DFT results

HSE06+D3 run on C1 F1 N1 in Imm2, #44 (remark: doubtful: two programs disagree under rVV10) finished: mean atomic volume = 17 Å³/atom
EAM (force field) run on Ni4Au5 in I4/mmm finished: mean atomic volume = 14 Å³/atom
r2SCAN meta-GGA run on O3 Si1 Sn1 in Cmcm, #63 finished: mean atomic volume = 12 Å³/atom
CHGNet 0.3.0 (machine-learned potential) run on Sr3SnHf2O9 in P4/mmm, at 1.5 GPa finished: mean atomic volume = 14 Å³/atom
DFT (PBEsol) run on Ba2 Mn1 Nb1 O6 in Fm-3m, #225, spins alternating (111) planes finished: mean atomic volume = 13 Å³/atom
PET-OMat-S (machine-learned potential) run on Ag2 Li1 P2 Sm1 in P-3m1, #164 finished: mean atomic volume = 18 Å³/atom
r²SCAN+D3(BJ) run on CH3N3O2S in P-1, #2 finished: mean atomic volume = 11 Å³/atom [observed: volume = 11.45 Å³/atom (120 K, diffraction)]
rev-vdW-DF2 run on phosphorus trifluoride in Ama2, #40, at 2 GPa finished: mean atomic volume = 15 Å³/atom
MEAM (force field) run on L12 CoPt3, -1.5% uniaxial strain along [110] finished: mean atomic volume = 14 Å³/atom [observed: unstrained CoPt3 (Pm-3m): volume = 14.06 Å³/atom (diffraction)]
DFT (PBEsol) run on Cu5 Mn3 in P2/m, #10 finished: mean atomic volume = 12 Å³/atom
DFT (PBEsol) run on Ba3Zr2O7 in I4/mmm finished: mean atomic volume = 16 Å³/atom
r2SCAN meta-GGA run on Hg1 Pb4 S1 Se4 in I4/m, #87 finished: mean atomic volume = 28 Å³/atom